Computed values

NaInGeSiAs4 in I-4 was studied in r2SCAN+rVV10, where its incompressibility equals 57 GPa.
HfAs2S2 in R-3m was studied in r2SCAN+rVV10, where its incompressibility equals 32 GPa.
HfSnS3 in Pnma was studied in r2SCAN+rVV10, where its incompressibility equals 33 GPa.
E-phase TiNiSi was studied in r2SCAN, where its incompressibility equals 187 GPa.
Within r2SCAN, CuBeAlO3 in R3m is found to have an incompressibility of 199 GPa.
Within r2SCAN, LaNbO4 in P21/c is found to have an incompressibility of 129 GPa. Experimentally, LaNbO4 (C2/c) has a bulk modulus of 111 GPa (high-pressure study to 3.3 GPa).
Within r2SCAN, RbBaYWO6 in P42/mmc is found to have an incompressibility of 146 GPa.
Within r2SCAN+rVV10, Tl2CaTe2 in R-3m is found to have an incompressibility of 27 GPa.
Within r2SCAN+U, Cs7TlNi8Cr12O48 in R3 is found to have an incompressibility of 57 GPa.
Ca3Cr2O8 (calcium chromate(V)) in C2/c was studied in PBEsol, where its incompressibility equals 95 GPa.
Within r2SCAN, full-Heusler Fe2TaAl is found to have an incompressibility of 239 GPa.
Li3Cu3Ag in P-6m2 was studied in r2SCAN, where its incompressibility equals 67 GPa.
Within r2SCAN, Ni2SnAs in Pmmn is found to have an incompressibility of 138 GPa.
BaSrCrMoO6 in F-43m was studied in r2SCAN, where its incompressibility equals 178 GPa.
PbNi2F6 in P-31m was studied in r2SCAN+U, where its incompressibility equals 81 GPa.
SrLaTiTaO4N2 in P1 was studied in r2SCAN, where its incompressibility equals 162 GPa.